Simulation summary

Q: What does r2SCAN+rVV10 give for TiFeSb (space group F-43m) (no spin)?
A: The theoretical band gap is 0.0 eV.

Q: What does DFT (PBE) give for the zinc bromide ZnBr6 (space group I41/a)?
A: The volume is 91 Å³/atom.

Q: What does hybrid DFT (HSE06) give for the thallium actinium selenide TlAcSe2 (space group Fm-3m)?
A: The theoretical lowest direct bandgap is 2.23 eV.

Task: estimate the DFT (r2SCAN) result for the yttrium platinum silicide Y2Pt3Si5 (space group Ibam).
Answer: volume 17 Å³/atom

Q: What does DFT (PBE) give for the lanthanum copper selenide LaCuSe2 (space group P21/c)?
A: The formation energy is -1.3 eV atom⁻¹.

Task: estimate the r2SCAN+rVV10 result for CuHgISe (space group P3m1).
Answer: theoretical band gap 0.7 eV

Task: estimate the DFT (r2SCAN) result for the lutetium nickel hydride LuNiH3 (space group Cmcm).
Answer: formation energy -0.5 eV atom⁻¹

Q: What does r2SCAN+rVV10 give for BaP2S4Si3 (space group C2)?
A: The magnetic moment is 0.0 Bohr magnetons per atom.

Task: estimate the DFT (PBE) result for layered perovskite K2O7SrTa2.
Answer: magnetic moment 0.0 Bohr magnetons per atom

Task: estimate the r2SCAN+U+rVV10 result for K3VO3(OH) (space group P21/m).
Answer: theoretical lowest direct bandgap 1.88 eV

Q: What does r2SCAN+U fit to orders, Monte Carlo give for the rubidium palladium chromium fluoride RbPdCrF6 (space group F-43m)?
A: The T_C (energy-mapping method) is 154 K.

Q: What does r2SCAN+rVV10 give for Cs2GeI4 (space group Fmm2)?
A: The volume is 46 Å³/atom.

Task: estimate the DFT (r2SCAN) result for the lutetium uranium nitride Lu7U2N10 (space group R-3m).
Answer: volume 14 Å³/atom

Task: estimate the DFT (r2SCAN) result for the gadolinium gallium fluoride GdGaF6 (space group Fm-3m).
Answer: density 4.10 g/cm3, energy above the convex hull of competing phases 61 meV atom⁻¹ and cohesive energy 5.11 eV atom⁻¹

Q: What does DFT (r2SCAN) give for the hafnium nickel boride HfNi4B (space group P6/mmm)?
A: The rigidity modulus is 99 GPa and the Young's modulus E is 258 GPa.

Q: What does DFT (PBE) give for Ba2SrMoO6 (space group Fm-3m)?
A: The volume is 16 Å³/atom.

Q: What does DFT (PBE) give for the nickel aluminum silicide Ni2AlSi (space group P21)?
A: The volume is 12 Å³/atom.

Q: What does r2SCAN+U give for β-VTeO4 (space group P21/c)?
A: The volume is 14 Å³/atom.
In experiments on it, the volume is 13.41 Å³/atom (diffraction).

Task: estimate the DFT (r2SCAN) result for cubic antiperovskite OSiSr3 (without spin polarization).
Answer: formation energy -1.5 eV atom⁻¹

Q: What does r2SCAN+D4 give for ClHg3O2 (space group P-1)?
A: The formation energy is -0.5 eV atom⁻¹.

Q: What does r2SCAN+U+rVV10 give for the sodium chromium oxide Na2CrO3 (space group Fddd)?
A: The volume is 10 Å³/atom.

Q: What does DFT (r2SCAN) give for the vanadium cobalt boride V5Co2B12 (space group Immm)?
A: The formation energy is -0.7 eV atom⁻¹.

Q: What does DFT (r2SCAN) give for the thallium copper manganese sulfide TlCuMn3S4 (space group Cmme)?
A: The highest magnetic moment on any atom is 3.92 Bohr magnetons, the magnetic polarization J is 0.00 T and the energy advantage of parallel spin alignment over the best alternative arrangement is -415 meV per magnetic atom.

Q: What does hybrid DFT (HSE06) give for the potassium calcium nitride KCaN (space group P4/nmm)?
A: The theoretical lowest direct bandgap is 1.82 eV.